Simulation summary

CsBaP (P4/nmm); DFT-r2SCAN; volume 43.0 Å³/atom
MgZrSe2 (P6_3/mmc); DFT-r2SCAN; volume 20.2 Å³/atom
MnNiS2O8 (P-3m1); HSE12s (remark: doubtful); hole conductivity effective mass (directional harmonic mean) 2.232 m₀
C13H10N4Se5 (C2); HSE06+D3(BJ) (remark: doubtful: it includes the strain energy of another functional's geometry); E_form 0.17 eV/atom
HgMg2S3 (P3m1); DFT-HSE06; calculated band gap 2.09 eV
ZnHfO3 (R-3); DFT-PBEsol; GH 41.05 GPa; Hill Young's modulus EH 114.0 GPa; single-crystal elastic constant C11 304.6 GPa; single-crystal elastic constant C12 170.9 GPa; single-crystal elastic constant C13 102.6 GPa
Cs2Hg2S3 (C2/m); DFT-r2SCAN; volume 32.4 Å³/atom
SOI2 (P2_1/m); rev-vdW-DF2; bulk elastic modulus 11 GPa
EuI2 (Pnma); DFT-PBEsol; a 12.06 Å; unit-cell parameter b 4.745 Å; c 8.227 Å; ρ 5.726 g/cm^3; mean NN distance 3.238 Å; vs measured: a = 12.267, b = 4.888, c = 8.37 Å (293 K, diffraction, on the paper's own axes); EuI2 (monoclinic, P21/c): density = 5.5 g/cm³ (298 K)
AgC2N3 (Pnma), +1.5% biaxial strain in the (001) plane; DFT-HSE06; calculated band gap 4.88 eV
Cs3Cl2Br (P-6m2), +0.8% uniaxial strain along [0001]; HSE06@PBE; calculated direct gap Eg,dir 5.666 eV
InAl5P5Sb (Cm); DFT-PBEsol; E_form -0.40 eV/atom
Ba2MnP2O8 (C2/m), (001) biaxial strain, ε = -1.6%; GAM; net magnetization 0.38 μB per atom
CoCu4Ag4 (I4/mmm); DFT-PBEsol (remark: not the ground state); frequency of the lowest Γ-point optical mode (negative values denote imaginary frequencies) 87.35 cm-1
Fe2Pt5Ni2Si (P4/mmm); OFR2 (remark: doubtful); volume 13.4 Å³/atom
Ca2TaO4 (I4/mmm), on the lattice of Sr2TaO4; DFT-HSE06; calculated band gap 0.00 eV